formula	space group	method	estimated E$_{em}$ (Ce³⁺, 5d→4f) [eV]
lithium strontium orthosilicate	P3$_{1}$21	an estimate of Ce³⁺'s light (PBEsol ΔSCF and a learned potential's force constants, scaled to measurement)	3.02